Compound, Symmetry, Case, Theory, Remark, Result, expt.
Fe5ZrSi3, P4/mmm, -, DFT-r2SCAN, -, maximum magnetic moment on an individual atom 2.57 Bohr magnetons; magnetization 0.00 T; absolute spin polarisation at the Fermi level 0.00 %; energy advantage of parallel spin alignment over the best alternative arrangement -6 meV per magnetic atom, -
Ga5RhU, P4/mmm, -, DFT-r2SCAN, -, volume 18.1 Å³ per atom, -
ScTe5, Cmcm, -, r2SCAN+rVV10, -, crystal density 5.63 g cm⁻³; energy above the lowest-energy combination of other phases 60 meV atom⁻¹; cohesive energy 3.33 eV/atom; density of states at the Fermi energy 0.26 per eV per atom, -
In3Pd12Ta(114) surface, P4/mmm, -, DFT-r2SCAN, -, specific surface energy 1.46 J/m2, -
Cu2Sc5(11-1) surface, C2/c, -, DFT-r2SCAN, -, specific surface energy 1.45 J/m2, -
Cd11VC12N24(110) surface, C2/m, -, DFT-r2SCAN, may be polar, specific surface energy 0.56 J/m2, -
Al2PdTc(111) surface, P4/mmm, -, DFT-r2SCAN, -, WF 4.63 eV, -
Ir3Fe9B4, Pm, -, DFT-r2SCAN, -, calculated band-gap energy 0.00 eV, -
Er4Sb3Se, I4/mmm, -, r2SCAN+rVV10, -, volume 27.1 Å³ per atom, -
InPrSrO4, P212121, -, DFT-r2SCAN, -, energy of the self-trapped hole level above the valence band maximum 1.44 eV; E_ST(h⁺) 0.311 eV, -
Al2La4O9, P21/c, V_O[0] center, DFT-HSE06, -, vacancy-induced change in total magnetic moment 0.00 Bohr magnetons, -
ordered Mg0.5Zn0.5O, P3m1, -, DD-r2SCANH with spin-orbit coupling, -, calculated band-gap energy 4.96 eV, Mg0.5Zn0.5O (alloy): band gap 4.5 eV (film)
Na3WN3, Cc, -, r2SCAN+rVV10, -, crystal density 4.66 g cm⁻³; energy above the lowest-energy combination of other phases -60 meV atom⁻¹; cohesive energy 4.36 eV/atom, -
GaBa2GeP(100) surface, P21/m, -, DFT-r2SCAN, -, ionisation energy 2.69 eV, -
rock-salt MnN, Fm-3m, -, DFT-r2SCAN, -, "direction-averaged CLTE at 300 K (full QHA with r2SCAN) 10.2 10⁻⁶/K; proportion of the positive part of the thermal expansion coefficient α at 300 K cancelled by phonons with Grüneisen parameter γ < 0, from the r2SCAN functional 0.00 %", -
Pd2Fe, I4/mmm, -, DFT-r2SCAN, -, maximum magnetic moment on an individual atom 3.35 Bohr magnetons; magnetization 1.07 T; absolute spin polarisation at the Fermi level 59 %; energy advantage of parallel spin alignment over the best alternative arrangement 24 meV per magnetic atom, -
Zn2NiBa(010) surface, Cmcm, nonmagnetic calculation, DFT-r2SCAN, -, WF 1.94 eV, -
HgCu2GeTe2S2, C2, -, DFT-r2SCAN, -, net magnetization 0.00 μB per atom, -
Hg2Mg7(11-20) surface, P-3m1, -, DFT-r2SCAN, "on (11−20), O next to Mg, H to Hg and Mg", r²SCAN co-adsorption energy of adjacent H2O fragments -1.48 eV, -
ordered ZnSe0.25S0.75(100) surface, P-43m, -, DFT-r2SCAN, -, specific surface energy 0.72 J/m2, -
Li3Ag3Sn, P63/m, -, r2SCAN+rVV10, -, calculated band-gap energy 0.00 eV, -
Cd2CaSb2(10-12) surface, P-3m1, -, r2SCAN+rVV10, -, specific surface energy 0.64 J/m2, -
Gd5Y3O12, I212121, (111) surface, DFT-r2SCAN, -, specific surface energy 1.03 J/m2, -
Ni2YLiGe2, Pmc21, -, DFT-r2SCAN, -, volume 15.7 Å³ per atom, -
YNiRh2B, P4/mmm, -, DFT-r2SCAN, -, B_0 186 GPa, -
Mg3CdS4, P-43m, Ag on Mg's site, "r2SCAN, against HSE06's band edges", -, E_A − E_V 1.69 eV; defect PL peak position 1.73 eV; classical capture barrier 2.14 eV, -
BaCa(CO3)2, P21/m, -, r2SCAN+rVV10, -, heat of formation -2.49 eV/atom, -
BeZnSe2, I-42d, -, r2SCAN+rVV10, -, crystal density 4.93 g cm⁻³; energy above the lowest-energy combination of other phases 9 meV atom⁻¹; cohesive energy 3.62 eV/atom, -
15R-ZnS, -, -, DFT-r2SCAN, -, volume 19.6 Å³ per atom, "volume 19.85 Å³/atom (15-layer polytype, diffraction)"
ordered Hg0.5Zn0.5S(11-20) surface, R3m, -, the study of adsorption in HSE06 (starting from r2SCAN's structures), at this coverage, HSE06 adsorption energy of H 0.75 eV, -
Zn16PdY2(0001) surface, R3m, -, DFT-r2SCAN, "on the YZn3 side of (0001), C next to Y, H to Y and Zn", CH4 dissociation barrier relative to the adsorbed molecule at the r2SCAN level 1.30 eV; r2SCAN CH4(g) dissociative chemisorption barrier 1.093 eV; E_TS for CH4 dissociation in r2SCAN 1.09 eV, -
Ti2BaO5, C2, -, DFT-r2SCAN, -, heat of formation -3.40 eV/atom, -